Simulation summary

| formula | space group | system | method | remark | result | expt. |
|---|---|---|---|---|---|---|
| ordered LiMg$_{0.5}$Zn$_{0.5}$N | R3m, #160 | - | LDA | - | theoretical largest energy gap near the Fermi level 1.506 eV; theoretical E$_{gap}$ (HOMO-LUMO) 1.506 eV | - |
| KHO | P2$_1$/c, #14 | substitutional Na impurity at the K site ($\mathrm{Na_{K}}$), 1 in every 24 substituted | HSE06 | doubtful: the cells may differ in a second way, such as a distortion that only some of them made, so their differences needn't come from the stated change | a-axis lattice constant 5.726 Å; unit-cell parameter c 7.901 Å; relative change in volume per atom -1.262 % | - |
| PtBaGe | P2$_1$3, #198 | - | PET-OMAD-S (machine-learned potential) | - | volume 25.5 Å3/atom | volume = 25.59 Å³/atom (diffraction) |
| Sr2SbSnP | P21/m | - | r2SCAN+SOC | doubtful: it includes the strain energy of another functional's geometry | E$_{form}$ -0.94 eV/atom | - |